First-principles data

With r2SCANh, we obtain for BeScAlS4 (space group P21/c) an average volume per atom of 19.8 Å³ per atom.

Calculations on Li3Fe5S8 (space group P-4) (transition: Curie) with r2SCAN linear response, Monte Carlo yield a Curie point from linear-response theory of 784 K.

Calculations on Mn3Fe2O2F8 (space group P21) with r2SCAN+U yield an average volume per atom of 12.3 Å³ per atom.

Calculations on CuAgC6I2 (space group R3m) with r2SCAN+rVV10 yield a formation enthalpy of -0.06 eV atom⁻¹.

With PBE0, we obtain for cesium germanium iodide (CsGeI3) (space group R3m) a bandgap calculated with the PBE0 hybrid functional of 1.56 eV. Measurements on it find a band gap of 1.6 eV.

Calculations on Y4Ag4O9 (space group Cm) with DFT (r2SCAN) yield an average volume per atom of 15.5 Å³ per atom.

Calculations on Mn7O6F2 (space group Cm) with r2SCAN+U yield an average volume per atom of 11.8 Å³ per atom.

With hybrid DFT (HSE06), we obtain for KRuO3 (space group R-3) a calculated direct gap Eg^dir of 2.20 eV.

Calculations on RbBaLaWO6 (space group F-43m) with DFT (r2SCAN) yield a formation enthalpy of -2.90 eV atom⁻¹.

Calculations on Th3IrPt2Al3 (space group P-62m) with DFT (r2SCAN) yield a ρ of 11.84 g/cm3, a decomposition energy ΔEd (compound minus competing phases) of -8 meV atom⁻¹, an atomisation energy per atom of 6.35 eV atom⁻¹ and a density of states at the Fermi level of 0.65 per eV per atom.

With DFT-PBE, we obtain for Er3V2B10 (space group P6/mmm) a ρ of 7.92 g/cm3, a decomposition energy ΔEd (compound minus competing phases) of 31 meV atom⁻¹ and a density of states at the Fermi level of 0.19 per eV per atom.

With DFT (r2SCAN), we obtain for Cs4PdSn4 (space group P42/n) a ρ of 4.66 g/cm3, a decomposition energy ΔEd (compound minus competing phases) of 39 meV atom⁻¹ and an atomisation energy per atom of 2.60 eV atom⁻¹.